Calculated properties

trigonal Na₆OTe₂ (P3̄m1, #164) by GGA-PBEsol (remark: without LO-TO splitting) -> ω_max(Γ) 364 cm-1
monoclinic Zn₆S₅Te (Cm, #8), +2% uniaxial strain along [010] by HSE -> theoretical minimum direct band gap 1.941 eV, total energy per atom referenced to zero strain 2.282 meV atom⁻¹, uniaxial stress σ (positive in tension) 1.698 GPa
tetragonal Rb₃TlCl₄ (rubidium thallium chloride) (I4/mmm, #139), -3% biaxial strain in the (100) plane by rev-vdW-DF2 -> volume per atom 33 Å³/atom
CrAl5 (P6322) by TPSS -> theoretical bandgap energy 0.0 eV
Fr2TlIn3Cl6 (Amm2) by GGA-PBEsol -> electron effective mass 0.52 mₑ
rhombohedral Li₂ZrCl₆ (lithium zirconium chloride) (R3̄, #148) by rVV10 -> reciprocal of the direction-averaged inverse hole effective mass 1.217 mₑ, Hill shear modulus 10.67 GPa, VRH Young's modulus 27.11 GPa, single-crystal elastic constant C11 48.42 GPa, single-crystal elastic constant C12 15.74 GPa
tetragonal KCaSb (potassium calcium antimonide) (P4/nmm, #129) by PET-MAD-S 1.6 (machine-learned potential) -> compression modulus 20 GPa
tetragonal Fr₂K₂OI₂ (I4/mmm, #139) by GGA-PBEsol -> electron effective mass 0.29 mₑ
ZrCuAl (P-6m2) by SCAN -> theoretical bandgap energy 0.0 eV
AlBAs2 (P-4m2), -1.5% biaxial strain in the (001) plane by HSE -> out-of-plane strain ε_⊥ for the (001) orientation 0.956 %
Te4Sb3AsCl4 (Cm) by PET-MAD-S 1.6+D3(BJ) (machine-learned potential) -> Hill shear modulus 6.22 GPa, VRH Young's modulus 16.46 GPa, isotropic Poisson ratio (VRH) 0.322
alpha-Pt₂Si, -2.4% biaxial strain in the (100) plane by HSE -> volume per atom 15 Å³/atom; vs expt.: unstrained Pt2Si (I4/mmm): volume = 15.49 Å³/atom (diffraction)
HfW2Si6 (C222) by r²SCAN (remark: doubtful) -> intrinsic resistivity at 300 K 61 uOhm cm
ε-Mn₄N, +1% uniaxial strain along [001] by r²SCAN -> volume per atom 13 Å³/atom; vs expt.: unstrained Mn4N (Pm-3m): volume = 11.57 Å³/atom (diffraction)
orthorhombic Ti-Ta-Nb-Mo compound TiTaNbMo₃ (Cmm2, #35) by GGA-PBEsol (remark: without LO-TO splitting) -> ω_max(Γ) 245 cm-1
V5RhZn2 (P-4m2) by r²SCAN -> ΔH_f -0.2 eV atom⁻¹